Calculated properties

With PET-MAD-S 1.6+D3(BJ) (machine-learned potential), we obtain for orthorhombic NaGaPH [Cmc2_1] a volume per atom of 17 Å³ per atom.
Calculations on tetragonal Zr4NiGa [P4/mcc] with DFT (PBEsol) yield a volume per atom of 19 Å³ per atom.
Calculations on monoclinic Pd3Zn2O8 [C2/m] with MACE-MPA-0 (machine-learned potential) yield a volume per atom of 12 Å³ per atom.
Calculations on cubic Ca3InO [Pm-3m] with r2SCAN+D3(BJ) yield a volume per atom of 23 Å³ per atom.
Calculations on V5Ni [Cmmm] with MEAM (force field) yield a volume per atom of 13 Å³ per atom.
With DFT (PBEsol), we obtain for rhombohedral Rb5CuBiSb [R3m] a volume per atom of 40 Å³ per atom.
Calculations on rhombohedral LaScRu2O6 [R3] with DFT (r2SCAN) yield a volume per atom of 12 Å³ per atom.
With MACE-MPA-0 (machine-learned potential), we obtain for tetragonal LaSc5Zn4 [P4/mmm] a volume per atom of 21 Å³ per atom.
Calculations on monoclinic Ag4ZnIn2 [C2/m] with MACE-MPA-0 (machine-learned potential) yield a volume per atom of 20 Å³ per atom.
Calculations on Cs2CuAgO2 [Fmmm] with MACE-MPA-0 (machine-learned potential) yield a volume per atom of 27 Å³ per atom.
Calculations on cubic zirconium diselenide [Fd-3m] with PET-OMAD-S (machine-learned potential) yield a volume per atom of 25 Å³ per atom.
With r2SCAN+rVV10, we obtain for tetragonal TiVAl2 [P4/mmm] a volume per atom of 15 Å³ per atom.
With vdW-DF3-opt2, we obtain for H4NF [P-43m] a volume per atom of 6 Å³ per atom. In the lab, H4NF (P63mc) shows a volume of 10.17 Å³/atom (diffraction).
With SevenNet-l3i5 (machine-learned potential), we obtain for orthorhombic MnFeGe [Pmmn] a volume per atom of 13 Å³ per atom.
With hybrid DFT (HSE06), we obtain for LaYMo2N6 [Pm] a volume per atom of 16 Å³ per atom.
With PET-OMat-S (machine-learned potential), we obtain for orthorhombic Fe2Pd3Ni7 [Cmmm] a volume per atom of 12 Å³ per atom.
With PET-OMat-S (machine-learned potential), we obtain for monoclinic Mg3ScRu2Ir2Zn4 [Cm] a volume per atom of 15 Å³ per atom.
With DFT (r2SCAN), we obtain for monoclinic LuO2 [C2/m] a volume per atom of 12 Å³ per atom.
Calculations on SrMgSe2 [R-3m] with DFT (PBEsol) yield a volume per atom of 25 Å³ per atom.
Calculations on orthorhombic Sc8Ag4ZnCd3 [Fmm2] with DFT (r2SCAN) yield a volume per atom of 21 Å³ per atom.
Calculations on triclinic Pb3Se2Br2 [P-1] with DFT (r2SCAN) yield a volume per atom of 35 Å³ per atom.
Calculations on Li4ZrTiO6 [C2] with DFT (r2SCAN) yield a volume per atom of 9 Å³ per atom.
Calculations on tetragonal FeCo2Al3 [P4/mmm] with DFT (r2SCAN) yield a volume per atom of 11 Å³ per atom.
Calculations on Mn4PdPtNi6 [C2/m] with DFT (r2SCAN) yield a volume per atom of 12 Å³ per atom.